Computed values

We ran N12 on Be₄Se₃O [No. 215] (uniaxial [110] strain of -1%) and found that its volume per atom is 13.5 Å3/atom.
We ran GGA-PBEsol on LN-type zinc metastannate (uniaxial [0001] strain of +1.5%) and found that its volume per atom is 11.3 Å3/atom.
When Sc₂Rb₂F₄Br₃Cl [No. 107] is calculated with DFT-LDA, the volume per atom is 23.1 Å3/atom.
When In₂SiS [No. 166] is calculated with r²SCAN+SOC, the volume per atom is 21.8 Å3/atom.
When ZrBa₆S₈ [No. 225] is calculated with vdW-DF3-opt1, the volume per atom is 32.1 Å3/atom.
We ran HSE12 on AlGaCdSSe₃ [No. 1] (ε_biax = -1% in the (001) plane) and found that its volume per atom is 25.1 Å3/atom.
We ran GGA-PBEsol on hcp gold [No. 194] and found that its volume per atom is 17.0 Å3/atom. In experiments on it, the volume is 17.77 Å³/atom (diffraction).
We ran WC on Cd₂MgS₃ [No. 164] and found that its volume per atom is 19.1 Å3/atom.
We ran GGA-PBEsol on Zr₃Sn [No. 139] and found that its volume per atom is 21.8 Å3/atom. Experimentally, Zr3Sn (Pm-3n) has a volume of 22.31 Å³/atom (diffraction).
When FeCuI₄ [No. 82] is calculated with MACE-MPA-0 (machine-learned potential) (remark: not the ground state), the volume per atom is 40.7 Å3/atom.
We ran PET-MAD-S 1.6 (machine-learned potential) on SnAuAg₄ [No. 5] and found that its volume per atom is 18.3 Å3/atom.
When W₆VTi [No. 123] is calculated with PET-MAD-S 1.6 (machine-learned potential), the volume per atom is 15.6 Å3/atom.
When Ni₃Ir [No. 221] is calculated with AM05, the volume per atom is 11.3 Å3/atom.
When Zr₃WSi₃Ge [No. 6] is calculated with PET-OMat-S (machine-learned potential), the volume per atom is 17.1 Å3/atom.
When Ru2RhPt [P2/m] is calculated with r²SCAN+rVV10, the volume per atom is 13.8 Å3/atom.
We ran PET-OMAD-S (machine-learned potential) on Y2HfTi3Ir4 [C222] (+0.8% uniaxial strain along [100]) and found that its volume per atom is 19.4 Å3/atom.
When wurtzite beryllium sulphide (under 4 GPa pressure) is calculated with mBEEF, the volume per atom is 13.8 Å3/atom.
We ran mBEEF on ScPtPdIn [F-43m] (-3.6% biaxial strain in the (111) plane) and found that its volume per atom is 16.6 Å3/atom.
When InCa₃O [No. 221] is calculated with r2SCAN meta-GGA, the volume per atom is 23.0 Å3/atom.
We ran r²SCAN+SOC on Ir₂Ti₂Ca [No. 139] (under 5 GPa pressure) and found that its volume per atom is 18.7 Å3/atom.
We ran GGA-PBEsol on ScCsSeTe [No. 160] and found that its volume per atom is 31.3 Å3/atom.
When Cu2ZnSnS4 [I-42m] (+0.75% uniaxial strain along [100]) is calculated with r²SCANh, the volume per atom is 19.8 Å3/atom. Measurements on unstrained Cu2ZnSnS4 (I-4) find a volume of 20.02 Å³/atom (293 K, diffraction).
When BaCaGa4O8 [Imm2] (at 5 GPa) is calculated with r2SCAN meta-GGA, the volume per atom is 13.3 Å3/atom. Experimentally, BaCaGa4O8 (Imm2) at ambient pressure has a volume of 14.01 Å³/atom (293 K, diffraction).
We ran HSEsol on SrCdZn2In [Imm2] and found that its volume per atom is 23.1 Å3/atom.